{"compound": "InAl2BSb4", "space_group": "R3m", "system": "(11-20) surface plane, slab thickness = 10.5 Å", "method": "LDA", "calculated smallest valence-to-conduction band gap at the same k-point [eV]": 0.479}
{"compound": "titania (TiO2)", "space_group": "P3_221", "system": "(10-11) surface plane, slab thickness = 7.8 Å", "method": "vdW-DF-cx", "calculated smallest valence-to-conduction band gap at the same k-point [eV]": 3.547, "measured": "bulk TiO2 (anatase, I41/amd): smallest direct gap = 3.98 eV (experiment quoted from earlier work)"}
{"compound": "zirconium titanate (ZrTiO4)", "space_group": "Pmn2_1", "system": "(100) surface plane, slab thickness = 3.9 Å", "method": "HSE", "calculated smallest valence-to-conduction band gap at the same k-point [eV]": 5.912, "measured": "bulk ZrTiO4 (alloy, Pbcn): band gap = 3.65 eV (diffuse reflectance at room temperature)"}
{"compound": "2H β-gallium(II) selenide", "system": "freestanding sheet, 2-layer-thick film", "method": "PBE0@PBE", "calculated smallest valence-to-conduction band gap at the same k-point [eV]": 2.980, "measured": "bulk GaSe (P63/mmc): smallest direct gap = 1.97 eV (powder, diffuse reflectance)"}
{"compound": "Bi2Te2Se", "space_group": "R-3m", "system": "sheet, 1 layer", "method": "HSE06@PBE", "calculated smallest valence-to-conduction band gap at the same k-point [eV]": 1.707, "measured": "bulk Bi2Te2Se (kawazulite, rhombohedral tetradymite-type, R-3m): band gap = 0.3 eV (single crystal, 295 K, infrared reflectance with Kramers-Kronig analysis)"}
{"compound": "copper iodide (CuI)", "space_group": "P3m1", "system": "freestanding sheet, 1L", "method": "HSE", "calculated smallest valence-to-conduction band gap at the same k-point [eV]": 3.305, "measured": "bulk CuI (F-43m): band gap = 2.95 eV"}
{"compound": "Bi4Sb2Te9", "space_group": "C2/m", "method": "rVV10", "calculated smallest valence-to-conduction band gap at the same k-point [eV]": 0.161}
{"compound": "hafnia (HfO2)", "space_group": "Pbca", "system": "(001) surface plane, slab thickness = 15.3 Å", "method": "HSE06@PBE", "calculated smallest valence-to-conduction band gap at the same k-point [eV]": 5.464, "measured": "bulk HfO2 (phase not stated): smallest direct gap = 5.9 eV"}
{"compound": "rocksalt lutetium mononitride", "system": "(001) surface plane, slab thickness = 7.1 Å", "method": "WC", "remark": "doubtful: the gap is so narrow that the bands may be crossed or inverted", "calculated smallest valence-to-conduction band gap at the same k-point [eV]": 0.047, "measured": "bulk LuN (Fm-3m): smallest direct gap = 1.55 eV (optical absorption edge)"}
{"compound": "Mg3SSeTe", "space_group": "P3m1", "system": "(11-20) surface plane, slab thickness = 8.5 Å", "method": "HSE06@PBE", "calculated smallest valence-to-conduction band gap at the same k-point [eV]": 3.123}
{"compound": "InGaAl2P4", "space_group": "Cm", "system": "(010) surface plane, slab thickness = 6.0 Å", "method": "HSE06@PBE", "calculated smallest valence-to-conduction band gap at the same k-point [eV]": 1.271}
{"compound": "KLaTi2O6", "space_group": "I-42m", "system": "(100) surface plane, slab thickness = 8.3 Å", "method": "GGA-PBE", "calculated smallest valence-to-conduction band gap at the same k-point [eV]": 2.241}